First-principles data

1. MgPtSn in F-43m, neutral Pt-on-Sn antisite, 24-atom cell, from the pure elements: DFT-PBEsol (remark: doubtful) E_f 1.43 eV
2. LiAlP2S6, lead substitutional on phosphorus (Pb_P) in a sheet, 1 out of 8: DFT (r2SCAN) total magnetic moment per cell 1 μB, max. atomic spin moment ms 0.135 μB
3. Ca3Mg4 (0001) in P63/m, no. 176, 13.6 Å thick film: PET-OMat-S (machine-learned potential) surface energy γ 0.48 J m-2
4. Cs2CdI4 in P21/m, Al substituting for Cd, 1 in 4: DFT-PBEsol ΔE_sub 1.07 eV
5. FeBi2 (101) in I4/mcm, no. 140, 8.7 Å thick film: PBEsol+DMFT largest paramagnetic-state d-shell local moment at long times 2.258 μB, largest instantaneous d-electron local moment 2.532 μB
6. TaS2, arsenic substitutional on sulfur (As_S) in a sheet, 12.5% As substitution: DFT (r2SCAN) height difference Δz between the highest and lowest atoms 3.363 Å, average distance from the dopant site to its 3 nearest neighbors 2.591 Å, per-atom area change ΔA/A0 0.952 %
7. Sr2NiCu in R3m, neutral Sr vacancy (site 2 of 2), 28-atom cell: r²SCAN+rVV10 density of states within about 0.4 eV of the Fermi energy 0.668 states/eV per atom
8. V5Ru in Cmmm: DFT (r2SCAN) volume per atom 13.2 Å3/atom
9. In5AlP4Sb2 in P1, no. 1, arsenic substitutional on phosphorus (As_P) (site 2 of 4), 1 out of 8: r²SCAN+SOC ΔE_sub -0.04 eV
10. Ga5AlN4As2 in Cm, no. 8, neutral missing gallium atom (v_Ga) (site 5 of 5), 36-atom supercell, referenced to the pure elements: TM (remark: doubtful: it includes the strain energy of another functional's geometry) E_f 3.10 eV
11. TaNb2Mo3 (110) in P4/mmm, no. 123, 4.5 Å thick film: v2-sregTM density of states within about 0.2 eV of the Fermi energy 1.293 states/eV per atom
12. Cr2Al (10-10) in P-3m1, no. 164, 7.0 Å thick film: hybrid DFT (HSE06) E_vac − EF 3.84 eV
13. Sc5Se8 in C2/m, no. 12: TASK density of states within about 0.4 eV of the Fermi energy 0.350 states/eV per atom
14. TaMo3Se8 in Pmm2, no. 25, sulfur substitutional on selenium (S_Se) (site 3 of 4), 1 out of 16: rev-vdW-DF2 (remark: doubtful: it includes the strain energy of another functional's geometry) ΔE_sub -0.56 eV
15. MgZn2Se3 in I-4m2, neutral Cu interstitial, 30-atom cell, from the pure elements: MACE-MPA-0 (machine-learned potential) E_f 1.47 eV
16. Te2Se, neutral Te vacancy (3-fold site) in a sheet, 48-atom cell: hybrid DFT (HSE06) (remark: doubtful: the cells may differ in a second way, such as a distortion that only some of them made, so their differences needn't come from the stated change) IP 5.96 eV
17. EuBi2O4Cl in P4/mmm, no. 123, selenium substitutional on chlorine (Se_Cl), 1 out of 4: DFT-PBEsol density of states within about 0.4 eV of the Fermi energy 0.706 states/eV per atom, electron spin polarization in an energy window around EF 87.66 %, total magnetic moment per cell 23.01 μB, max. atomic spin moment ms 6.017 μB
18. NpH2 in Fm-3m, no. 225: DFT (LDA) (remark: not the ground state) density of states within about 0.4 eV of the Fermi energy 1.692 states/eV per atom, electron spin polarization in an energy window around EF 77.94 %, Hill-averaged shear modulus GH 12.84 GPa, Hill Young's modulus EH 36.75 GPa, single-crystal elastic constant C11 94.85 GPa, single-crystal elastic constant C12 85.80 GPa
19. Rb4CdBr6 in R-3c, no. 167: DFT (r2SCAN) length of lattice vector a 13.11 Å, unit-cell parameter c 16.36 Å; vs lab value: a = 13.033, c = 16.268 Å (diffraction)
20. Ti2RhPtGa2 in P-6m2, no. 187, neutral missing titanium atom (v_Ti), 36-atom supercell, referenced to the pure elements: DFT (r2SCAN) E_f 2.32 eV
21. Li2HgBr4 in I-4: hybrid DFT (HSE06) single-crystal elastic constant C44 7.36 GPa, Poisson's ratio (Voigt–Reuss–Hill average) 0.297, longitudinal wave speed cL in a polycrystal 2.100 km/s, shear sound speed (polycrystalline) 1.129 km/s, Debye temperature derived from elastic moduli 120.6 K
22. PtNiCu2 in P4mm, no. 99: DFT (r2SCAN) (remark: doubtful) volume per atom 12.3 Å3/atom
23. RhPt3 in Pm-3m, (111) surface, 9.0 Å film: WC E_vac − EF 5.69 eV
24. CdPtRh2O6 in Cmmm, no. 65, neutral platinum-on-rhodium antisite defect (Pt_Rh), simulation box of 30 atoms: DFT (r2SCAN) density of states within about 0.4 eV of the Fermi energy 0.541 states/eV per atom